compound	space group	case	theory	remark	result	experiment
MgCN$_2$	#166	$\mathrm{Ta_{Mg}}$, 1 of 16 replaced	HSE06+SOC	-	theoretical largest gap near E$_F$ 3.030 eV; theoretical ε(lowest unoccupied) − ε(highest occupied) 1.712 eV; net spin magnetisation per cell 2.952 μ_B; highest spin magnetic moment among all atomic sites 1.843 μ_B; largest orbital moment magnitude on any atom 0.207 μ_B	-
SrH$_2$S$_2$	#164	neutral $\mathrm{V_{H}}$, 45-atom host supercell	vdW-DF-C09	-	theoretical largest gap near E$_F$ 3.151 eV; theoretical ε(lowest unoccupied) − ε(highest occupied) 0.084 eV	-
ordered Mg$_{0.125}$Cd$_{0.875}$Te	#160	-	Hartree-Fock	-	theoretical largest gap near E$_F$ 6.988 eV; theoretical ε(lowest unoccupied) − ε(highest occupied) 6.988 eV	-
Bi$_2$OS$_2$	#129	$\mathrm{Sb_{Bi}}$ (4-fold site), x_Sb = 12.5%	DD-RSH-CAM	doubtful: differences from other cells or methods may come from unequal k-meshes, smearings or other settings	theoretical largest gap near E$_F$ 1.295 eV; theoretical ε(lowest unoccupied) − ε(highest occupied) 1.295 eV	Bi2OS2 (P4/nmm): optical gap 0.99 eV (from a Tauc plot that assumes a direct transition, at an unstated temperature, by diffuse reflectance, on a powder)
HfCs$_2$F$_4$Cl$_2$	#12	-	HSE12	-	theoretical largest gap near E$_F$ 7.751 eV; theoretical ε(lowest unoccupied) − ε(highest occupied) 7.751 eV	-
SnCd$_2$Br$_6$	#12	-	optB86b-vdW	-	theoretical largest gap near E$_F$ 2.072 eV; theoretical ε(lowest unoccupied) − ε(highest occupied) 2.072 eV	-
K3ScCl6	R-3	Y substituting for Sc, 1 in 4	r2SCANh	-	theoretical largest gap near E$_F$ 5.539 eV; theoretical ε(lowest unoccupied) − ε(highest occupied) 5.539 eV	-
HgCd$_6$S$_5$Se$_2$	#160	neutral $\mathrm{V_{S}}$ (site 4 of 5), 42-atom host supercell	PBEsol	-	theoretical largest gap near E$_F$ 0.314 eV; theoretical ε(lowest unoccupied) − ε(highest occupied) 0.314 eV	-